First-principles data

Task: estimate the Tersoff (force field) result for GeSi7 (P-4m2) (under biaxial strain of -1% in the (001) plane).
Answer: cell volume per atom 20 A^3/atom

Q: What does DFT-PBE give for vacancy-ordered double perovskite cesium hexachlorotellurate(IV) (P = 1 GPa)?
A: The cell volume per atom is 32 A^3/atom.
Experimentally, Cs2TeCl6 (Fm-3m) at ambient pressure has a volume of 31.69 Å³/atom (diffraction).